First-principles data

We ran r2SCAN on a neutral Sn-site vacancy (next to 6 As) in Sn2AsTe (P-3m1) (36-atom cell, from the pure elements) and found that its formation energy is 0.6 eV.

We ran HSE06 on the (11-20) surface of RuIrPd (P3m1) (5.4 Å film) and found that its D(E) averaged from about 0.2 eV below to about 0.2 eV above E_F is 0.821 states/eV per atom.

Experiment gives undoped Al0.25Ga0.25In0.5P (alloy, F-43m) a band gap of 2.25 eV (disordered alloy, at direct-indirect crossover composition). We ran LDA on a neutral Ga interstitial in In2GaAlP4 (Amm2) (32-atom cell) and found that its calculated widest band gap in the vicinity of the Fermi level is 0.349 eV and its calculated energy gap between occupied and unoccupied states is 0.000 eV.

Experiment gives TiNdGe (P4/nmm) an ordered moment of 2.6 μB (for Nd, 2 K, neutron powder diffraction). When TiNdGe (P4/nmm) is calculated with PBEsol+SOC, the D(E) averaged from about 0.2 eV below to about 0.2 eV above E_F is 3.180 states/eV per atom, the largest local spin magnetic moment μ_spin is 3.129 Bohr magnetons and the largest magnitude of the atomic orbital moment μ_L is 2.624 Bohr magnetons.

Experiment gives undoped Hg3Cs2Se4 (Ibam) a band gap of 2.6 eV. When neutral antisite Se on the Hg sublattice (next to 2 Se) in Hg3Cs2Se4 (C2/m) (36-atom cell) is calculated with mTASK, the calculated widest band gap in the vicinity of the Fermi level is 2.145 eV and the calculated energy gap between occupied and unoccupied states is 2.145 eV.

We ran r2SCAN on Mo replacing Mg in VMgO3 (Cmcm) (25% Mo) and found that its total spin moment m_s of the cell is 6 Bohr magnetons and its largest local spin magnetic moment μ_spin is 2.078 Bohr magnetons.

We ran HSE06 on a neutral Y-on-Ge antisite (site 1 of 2) in Y8Ge5Te (I-4) (28-atom cell) and found that its D(E) averaged from about 0.4 eV below to about 0.4 eV above E_F is 0.650 states/eV per atom.

When a slab model of the (100) surface of Al8Ru (about 13 Å thick ({110} on the underlying cubic axes)) is calculated with HISS, the electron work function is 3.9 eV.

When an atomically thin sheet of Cr3TiTe8 (R-3m) (2 layers) is calculated with r2SCAN+rVV10 (remark: doubtful), the cleavage energy E_cl is 0.3 J/m2.

We ran HSE06 on Zn6CuRuSr2 (C2/m) and found that its D(E) averaged from about 0.4 eV below to about 0.4 eV above E_F is 0.358 states/eV per atom.

We ran PBEsol on a (100)-oriented surface of Ni7Ge2Si (I4/mmm) (5.4 Å film) and found that its surface energy σ is 1.9 J/m2.

When a neutral N self-interstitial in Y8NSe3S3 (R-3m) (30-atom cell) is calculated with HISS, the D(E) averaged from about 0.4 eV below to about 0.4 eV above E_F is 0.337 states/eV per atom.

When BiTi2Zr2Sb (I4mm) is calculated with PBEsol (remark: without LO-TO splitting), the highest optical phonon frequency at Γ is 294 cm⁻¹.

When a neutral In-site vacancy in InVSc2N (P4/mmm) (30-atom cell, from the pure elements) is calculated with r2SCAN, the formation energy is 3.0 eV.

We ran HSE06 on MgCa5Te6 (C2/m) and found that its calculated VBM–CBM gap is 2.4 eV.

We ran r2SCAN+rVV10 on RhNaF6 (Fm-3m) and found that its magnetization M is 0.2 μB/atom.

We ran sX-LDA on RhPtAl2 (P4/mmm) (remark: doubtful: it includes the strain energy of another functional's geometry) and found that its mixing energy relative to RhAl and PtAl in the Pm-3m structure is 16.01 meV atom⁻¹.

We ran HSE06 on the (100) surface of Sc6RuCo (I4/mmm) (4.4 Å film) (remark: doubtful) and found that its electron work function is 3.2 eV.

We ran r2SCAN+D4+SOC on Li replacing Au in Ag2Au3Sr (P6/mmm) (1 in 18) and found that its D(E) averaged from about 0.4 eV below to about 0.4 eV above E_F is 0.354 states/eV per atom.

We ran PBEsol on Bi replacing Al in AlTa3C2 (P6_3/mmc) (1 in 8) and found that its D(E) averaged from about 0.4 eV below to about 0.4 eV above E_F is 0.267 states/eV per atom.

We ran PBEsol on a neutral Mn self-interstitial in MnSrTeO6 (P312) (27-atom cell, from the pure elements) and found that its formation energy is 1.7 eV.

We ran PET-OMAD-S (machine-learned potential) on a neutral Ta-site vacancy in Al4TaTi (I-4m2) (24-atom cell, from the pure elements) and found that its formation energy is 1.2 eV.

When In replacing Au (site 6 of 7) in Cu2Au13 (P-1) (1 in 26) is calculated with LDA (remark: doubtful: it includes the strain energy of another functional's geometry), the ΔE_sub is -0.6 eV.

We ran HSE06 on NbTa2Si2 (P4/mbm) and found that its calculated VBM–CBM gap is 0.0 eV.

When a (001)-oriented surface of NiPt3Ta (C2/c) (4.4 Å film) is calculated with r2SCAN, the electron work function is 5.2 eV.

We ran r2SCAN on ZnNi8Si2 (Immm) and found that its a-axis length is 3.667 Å, its b is 6.226 Å, its length of lattice vector c is 10.58 Å, its crystal density is 8.127 g/cm³, its average distance from each atom to its closest neighbor is 2.350 Å and its shortest interatomic distance d_min is 2.310 Å.

We ran r2SCAN on Pt substituting for Pd (site 1 of 5) in Pd14ZnAl (P4/mmm) (1 in 28) and found that its ΔE_sub is 0.0 eV.

We ran SCAN+rVV10 on the (11-20) surface of Pd2NiSb6 (P-31m) (13.2 Å film) and found that its electron work function is 4.7 eV.

We ran N12 on a (11-20)-oriented surface of Zn3HgSe4 (P3m1) (6.1 Å film) (remark: doubtful: it includes the strain energy of another functional's geometry) and found that its surface energy σ is 0.2 J/m2.

When an atomically thin sheet of SbSeCl (P2_1/m) (2 layers) is calculated with EV93, the E_vac − E_VBM is 5.7 eV.

We ran PBEsol on Cd replacing In (11-fold site) in In3Y2 (Fdd2) (1 in 18) and found that its ΔE_sub is 0.3 eV.

When an atomically thin sheet of PtSn4S10 (C2/m) (1 layer) is calculated with r2SCAN+D3(BJ), the calculated VBM–CBM gap is 1.9 eV.